Calculated properties

compound	space group	theory	atomic volume [A^3/atom]	observed
LaNiO3	Imma	MACE-MPA-0 (machine-learned potential)	12	LaNiO3 (R-3c): volume 11.30 Å³/atom (diffraction)
tetragonal Pt$_{2}$Ni$_{2}$CuRu$_{3}$	I4mm	PBEsol	13	-